Au5Sn (space group R32), -0.8% biaxial strain in the (10-10) plane | LDA | mean atomic volume 17.3 A^3/atom; vs expt.: unstrained Au5Sn (R32): volume = 17.88 Å³/atom (diffraction)
CaO7Sr2Ti2 (space group #107), strained +0.75% in shear between [001] and [110] | MACE-MPA-0 (machine-learned potential) (remark: doubtful: the cells may differ in a second way, such as a distortion that only some of them made, so their differences needn't come from the stated change) | strain energy Es -0.319 meV atom⁻¹ | shearing stress (τ) 0.173 GPa
Al3AsBi3In (space group #8) | r²SCAN | unit-cell parameter a 14.69 Å | unit-cell parameter b 4.439 Å | c-axis length 7.710 Å | ρ 6.020 g/cm3 | avg. NN distance rNN 2.642 Å | angle between the a and c axes of the conventional cell 100.0 deg
AsB2In2P3 (space group #25), (100) in-plane biaxial strain of -0.75% | GGA-PBEsol | mean atomic volume 17.9 A^3/atom